Compound, Space group, Method, Remark, Result, experimental value
NaLiS2, P63/mmc, PBEsol, -, lattice parameter along the a axis 4.132 Å; c 10.32 Å; calculated density 2.047 g/cm³; average nearest-neighbor distance 2.424 Å; shortest center-to-vertex distance in the Li coordination polyhedron 2.613 Å; longest Li–neighbour distance in the first coordination sphere 2.613 Å, -
eta-Sn4Au, "Ccce, no. 68", PBE, doubtful: it includes the strain energy of another functional's geometry, enthalpy of formation -0.06 eV/atom, "Sn4Au (Aea2): formation enthalpy -39.5 kJ/mol, or -0.0819 eV per atom (by solution calorimetry)"
platinum monogermanide, "P2_13, no. 198", PBEsol, -, average DOS within approximately ±0.2 eV of the Fermi level 0.315 states/eV per atom, -
3C-SiC, F-43m, HSE06@PBE, -, computed minimum direct band gap 5.771 eV, "smallest direct gap 6.0 eV (3C, 298 K)"